{"compound": "Nb2O5", "space_group": "C2/m, No. 12", "system": "uniaxial strain ∥ [001]: +3%, transverse dimensions constant", "method": "MS-B86bl", "remark": "doubtful: it relaxed to a cell whose proportions differ from the given one's by over 8%", "calculated VBM–CBM gap [eV]": 2.89, "lab value": "unstrained Nb2O5 (orthorhombic, Pbam): band gap = 3.5 eV"}
{"compound": "Mo4Nb3Ta", "space_group": "Pmmm, No. 47", "method": "HSE12s", "calculated VBM–CBM gap [eV]": 0.00}
{"compound": "CoNiS2", "space_group": "P-4m2, No. 115", "system": "uniaxial strain ∥ [100]: +1.5%, transverse dimensions constant", "method": "HSE06", "remark": "doubtful: the cells may be in different spin or electronic states, so their differences needn't come from the stated change", "calculated VBM–CBM gap [eV]": 0.39}
{"compound": "Hf2RhZr3", "space_group": "R-3m, No. 166", "system": "in the Hf2Ti3Rh lattice", "method": "LDA", "calculated VBM–CBM gap [eV]": 0.00}
{"compound": "LiPt5", "space_group": "C2/m, No. 12", "method": "r2SCAN", "calculated VBM–CBM gap [eV]": 0.00}
{"compound": "AlBInP3", "space_group": "P3m1, No. 156", "system": "in the InAlBAs3 lattice", "method": "HSE06", "calculated VBM–CBM gap [eV]": 0.69}
{"compound": "TiRh3", "space_group": "Pm-3m", "system": "+3% uniaxial strain along [111], other dimensions held", "method": "HSE03", "calculated VBM–CBM gap [eV]": 0.00, "lab value": "unstrained TiRh3 (Pm-3m): band gap = 0 eV (a metal, no gap)"}
{"compound": "geikielite (MgTiO3)", "space_group": "R-3", "method": "TASK", "calculated VBM–CBM gap [eV]": 4.62, "lab value": "band gap = 3.7 eV (298 K)"}
{"compound": "AuPt", "space_group": "Pmmn, No. 59", "method": "HSE06", "calculated VBM–CBM gap [eV]": 0.00, "lab value": "Au0.5Pt0.5 (alloy): band gap = 0 eV (metallic, no gap)"}
{"compound": "AsBSi2", "space_group": "I-42d, No. 122", "system": "under biaxial strain of +0.75% in the (001) plane", "method": "PBEsol", "calculated VBM–CBM gap [eV]": 0.00}
{"compound": "Co2Ge2Si", "space_group": "P-3m1, No. 164", "system": "in the Co2GaGe2 lattice", "method": "PBEsol", "calculated VBM–CBM gap [eV]": 0.00}
{"compound": "CuAsS", "space_group": "P-3m1", "system": "on the lattice of CuAsSe", "method": "HISS+SOC", "calculated VBM–CBM gap [eV]": 0.00}
{"compound": "AlAs2Ga2InN2", "space_group": "Pm, No. 6", "system": "+4.5% equibiaxial strain in (001), other strain components zero", "method": "HSE06", "calculated VBM–CBM gap [eV]": 0.30}
{"compound": "Na2O2Zn", "space_group": "Ibam, No. 72", "method": "evGW0@r2SCAN", "calculated VBM–CBM gap [eV]": 3.82}
{"compound": "Co2HfZnZr", "space_group": "C2, No. 5", "method": "HSE06", "calculated VBM–CBM gap [eV]": 0.00}
{"compound": "Cs2I4InNa", "space_group": "P2/m, No. 10", "method": "r2SCANh", "calculated VBM–CBM gap [eV]": 3.52}
{"compound": "Au9NiPt2", "space_group": "C2/m, No. 12", "system": "+3% equibiaxial strain in (001), other strain components zero", "method": "HSE06", "calculated VBM–CBM gap [eV]": 0.00}
{"compound": "CdNa2Se4Si", "space_group": "I-42m, No. 121", "method": "HSEsol", "calculated VBM–CBM gap [eV]": 2.65}
{"compound": "Au2Cl6CsRh", "space_group": "R-3, No. 148", "method": "DD-RSH-CAM", "calculated VBM–CBM gap [eV]": 4.03}
{"compound": "TlTeS", "space_group": "Cmcm", "system": "at 4.5 GPa", "method": "HSE06", "remark": "doubtful: it relaxed to a cell whose proportions differ from the given one's by over 8%", "calculated VBM–CBM gap [eV]": 0.00}
{"compound": "AlN4ScY2", "space_group": "Pmmm, No. 47", "method": "LDA", "calculated VBM–CBM gap [eV]": 0.22}
{"compound": "Al2GaN3", "space_group": "P31m, No. 157", "method": "DD-r2SCANH", "calculated VBM–CBM gap [eV]": 5.61, "lab value": "Al2GaN3 (alloy, P63mc): band gap = 4.87 eV (film, optical transmittance and reflectance)"}
{"compound": "AuHf4Ir", "space_group": "P4/mmm, No. 123", "system": "+3% strain applied along the [001] axis", "method": "r2SCAN", "calculated VBM–CBM gap [eV]": 0.00}
{"compound": "EuHO", "space_group": "R-3m, No. 166", "method": "PBEsol", "calculated VBM–CBM gap [eV]": 0.00}
{"compound": "CoFeSb", "space_group": "P4/nmm, No. 129", "method": "r2SCAN-L", "calculated VBM–CBM gap [eV]": 0.00}
{"compound": "Ag2CdGeSe2Te2", "space_group": "Fmm2, No. 42", "method": "HSE12s", "calculated VBM–CBM gap [eV]": 0.57}
{"compound": "Heusler GeNi2Zn", "method": "rev-vdW-DF2", "calculated VBM–CBM gap [eV]": 0.00}
{"compound": "Ag2SnTe4Zn", "space_group": "I-4, No. 82", "method": "HSE06", "calculated VBM–CBM gap [eV]": 0.90}
{"compound": "AlMgY2", "space_group": "P4/mmm, No. 123", "system": "in the Y2ZnAl lattice", "method": "rSCAN", "calculated VBM–CBM gap [eV]": 0.00}
{"compound": "Ag4Al", "space_group": "C2/m, No. 12", "method": "HSE06", "calculated VBM–CBM gap [eV]": 0.00}
{"compound": "Ca2Au", "space_group": "Cmce", "system": "+1% uniaxial strain along [100]", "method": "LDA", "calculated VBM–CBM gap [eV]": 0.00}
{"compound": "Ge4HfTi", "space_group": "Amm2, No. 38", "method": "HISS+SOC", "calculated VBM–CBM gap [eV]": 0.00}